| crystal | space group | functional | result | measured |
|---|---|---|---|---|
| cubic dimagnesium stannide | - | MS2 | lattice constant a 6.761 Å | a = 6.765 Å (300 K) |
| grossite (monocalcium dialuminate) | - | r2SCAN | lattice constant a 12.842 Å; lattice constant b 8.872 Å; lattice constant c 5.448 Å; cell angle β 106.42 degrees | a = 12.886, b = 8.883, c = 5.442 Å (295 K, powder X-ray diffraction, on the paper's own axes) |
| rhombohedral perovskite praseodymium orthoaluminate | - | SCAN | lattice constant a 5.340 Å; lattice constant c 12.959 Å | a = 5.35, c = 13.047 Å (diffraction) |
| Sn3 Y5 | P6₃/mcm | PBE | lattice constant a 8.974 Å; lattice constant c 6.581 Å | a = 8.902, c = 6.536 Å (hexagonal, hP16) |
| B2 ScAg | Pm-3m | rVV10 | lattice constant a 3.443 Å | a = 3.412 Å (diffraction) |
| cotunnite-type plumbous bromide | - | OFR2 | lattice constant a 7.970 Å; lattice constant b 4.687 Å; lattice constant c 9.592 Å | a = 8.059, b = 4.732, c = 9.54 Å (diffraction, on the paper's own axes) |
| MnIrSn | F-43m | revPBE | lattice constant a 6.185 Å | a = 6.182 Å (diffraction) |
| Bi5 Cs1 Ti3 | P6/mmm | r2SCAN | lattice constant a 5.801 Å; lattice constant c 9.755 Å | - |
| cotunnite-type CaH2 | Pnma | SCAN | lattice constant a 5.868 Å; lattice constant b 3.546 Å; lattice constant c 6.742 Å | a = 5.995, b = 3.598, c = 6.806 Å (293 K, diffraction, on the paper's own axes) |
| Au2 Y1 | I4/mmm | BEEF-vdW | lattice constant a 3.778 Å; lattice constant c 9.178 Å | a = 3.691, c = 8.959 Å (MoSi2 type) |
| orthorhombic ZnGeN2 | Pna21 | HSEsol | lattice constant a 5.411 Å; lattice constant b 6.382 Å; lattice constant c 5.145 Å | a = 5.467, b = 6.446, c = 5.191 Å (powder XRD, on the paper's own axes) |
| Cs2 Pd1 Se8 | I4₁/acd | r2SCAN+D4 | lattice constant a 15.103 Å; lattice constant c 12.963 Å | - |
| chalcopyrite zinc tin diarsenide | I4̄2d | r2SCANh | lattice constant a 5.855 Å; lattice constant c 11.737 Å | a = 5.851, c = 11.702 Å (diffraction) |
| Li₂O (dilithium oxide) | Fm3̄m | rev-vdW-DF2 | lattice constant a 4.604 Å | a = 4.628 Å (antifluorite) |
| hexagonal graphite (carbon) | - | revPBE+D3 | lattice constant a 2.471 Å; lattice constant c 6.413 Å | a = 2.46, c = 6.71 Å (hexagonal) |
| layered lithium cobalt dioxide | - | r2SCAN0 | lattice constant a 2.781 Å; lattice constant c 13.934 Å | a = 2.813, c = 14.042 Å (powder, hydrothermal, 200 C, 150 nm platelets, XRD) |
| AuCu3-type TmIn₃ | - | BEEF-vdW | lattice constant a 4.650 Å | a = 4.549 Å (diffraction) |
| C40 vanadium disilicide | P6₄22 | r2SCANh | lattice constant a 4.512 Å; lattice constant c 6.319 Å | a = 4.6, c = 6.4 Å (hexagonal) |
| Ce1 Cu2 Si2 | I4/mmm | rev-vdW-DF2 | lattice constant a 4.076 Å; lattice constant c 9.777 Å | a = 4.1, c = 9.91 Å (X-ray powder diffraction) |
| defect stannite HgIn₂Te₄ | - | rVV10 | lattice constant a 6.321 Å; lattice constant c 12.831 Å | a = 6.186, c = 12.37 Å (defect stannite) |
| NaBaP3O9 | P212121 | r2SCAN0 | lattice constant a 5.764 Å; lattice constant b 11.042 Å; lattice constant c 12.270 Å | a = 5.785, b = 11.055, c = 12.278 Å (diffraction, on the paper's own axes) |
| Al1 S8 V4 | F4̄3m | r2SCANh | lattice constant a 9.825 Å | a = 9.656 Å (X-ray powder diffraction) |
| ErCl₃ (erbium trichloride) | C2/m | PBEsol | lattice constant a 6.780 Å; lattice constant b 11.725 Å; lattice constant c 6.767 Å; cell angle β 108.77 degrees | - |
| Al3 Pd2 Sm1 | P6/mmm | BLYP | lattice constant a 5.532 Å; lattice constant c 4.263 Å | a = 5.397, c = 4.199 Å (single crystal, 20 K, single-crystal neutron diffraction) |